PET-MAD-S 1.6 (machine-learned potential) gives La3CSb (Pm-3m) a volume of 28 Å³ per atom.
r2SCAN predicts that SrZnInCdGa (C2) has a volume of 24 Å³ per atom.
PBEsol gives La3AlC (Pm-3m) a volume of 27 Å³ per atom.
PET-OMat-S+D3(BJ) (machine-learned potential) gives NaBO2 (Cmc2_1) (remark: doubtful: it relaxed to a cell whose proportions differ from the given one's by over 8%) a volume of 13 Å³ per atom. In the lab, NaBO2 (R-3c) shows a volume of 11.08 Å³/atom (diffraction).
PBEsol predicts that Hf2GaN (R3m) (at 5 GPa) has a volume of 15 Å³ per atom.
PET-MAD-S 1.6 (machine-learned potential) predicts that Nb4Co3Ir (I4/mmm) (-1.5% uniaxial strain along [110]) has a volume of 14 Å³ per atom.
PET-OMat-S+D3(BJ) (machine-learned potential) gives KS (Immm) a volume of 32 Å³ per atom.
r2SCAN gives ordered MgAl0.5Ga1.5O4 (Cm) a volume of 9 Å³ per atom.
r2SCAN gives SrAg2Se2 (P-3m1) a volume of 25 Å³ per atom.
r2SCAN predicts that FePt2Ni (P4/mmm) (-2.25% uniaxial strain along [001]) has a volume of 13 Å³ per atom.
r2SCAN gives Rb3AgO2 (Ibam) a volume of 24 Å³ per atom. Experimentally, Rb3AgO2 (P212121) has a volume of 24.55 Å³/atom (diffraction).
HSE12 gives VPd (Pmma) (+0.75% uniaxial strain along [100]) a volume of 14 Å³ per atom.